First-principles data

PbHg<sub>2</sub>O<sub>4</sub> [Pbam]; hybrid DFT (HSE06); atomic volume: 15 Å^3/atom
HfMn3 [P3m1]; r2SCAN, for the best-conducting or the mean polarisation (remark: above a zero of ε1 at 1.52 eV that is too damped to count); energy of the lowest-lying plasmon mode for the most conducting or the mean polarization: 16.26 eV
Pt<sub>3</sub>Te<sub>8</sub> [R-3]; linear response in PBEsol, with spin-orbit coupling; e-ph coupling parameter in the presence of spin-orbit interaction: 0.66
NdAgOS [P4/nmm]; hybrid DFT (HSE06) (remark: 4f moments left out); magnetization M: 0.0 Bohr magnetons per atom
CsMgScS3 [Cmcm]; G₀W₀@r2SCAN (with r2SCAN's spin-orbit coupling added); calculated direct bandgap E<sub>g</sub>,dir (G0W0 with SOC): 4.39 eV; calculated E<sub>g</sub>,dir − E<sub>g</sub> (G0W0+SOC): 0.27 eV
half-Heusler TiNiSb; r2SCAN+rVV10; formation energy per atom: -0.6 eV/atom
LaMoO<sub>4</sub> [C2/c]; hybrid DFT (HSE06); magnetization M: 0.0 Bohr magnetons per atom
TiTa<sub>2</sub>Mo [F-43m]; r2SCAN, from the optical spectrum; free-carrier plasma energy: 7.64 eV
Ta<sub>3</sub>W<sub>2</sub> [I4/mmm]; r2SCAN+rVV10; density: 17.89 g/cm3; E<sub>hull</sub> (compound itself excluded from the hull): 4 meV per atom; atomization energy per atom: 8.45 eV/atom; DOS(E<sub>F</sub>): 0.85 per eV per atom
Na<sub>2</sub>ZnSnO<sub>4</sub> [Pc]; r2SCAN+rVV10; bulk modulus B<sub>0</sub>: 69 GPa
(41-50) Ba<sub>3</sub>CaGa<sub>3</sub> surface [P6<sub>3</sub>/mmc]; DFT (r2SCAN); E<sub>surf</sub>: 0.6 J m-2
Li2Sr3Nb4O13 [I4/mmm]; r2SCAN+rVV10; magnetization M: 0.0 Bohr magnetons per atom
Ti<sub>2</sub>VO<sub>5</sub> [C2/c]; r2SCAN+U with the gap of HSE06, with independent particles; imaginary refractive index k of the film at 248 nm: 0.66; 248 nm refractive index (RI) of the film: 2.81
manganosite (manganese monoxide); r2SCAN+U; atomic volume: 11 Å^3/atom; vs lab value: volume = 10.96 Å³/atom (diffraction)
Ta3Ru4Cu [Pmmm], (111) surface; DFT (r2SCAN); WF: 4.4 eV
GaGeO3 [C2/c]; DFT (r2SCAN); atomic volume: 12 Å^3/atom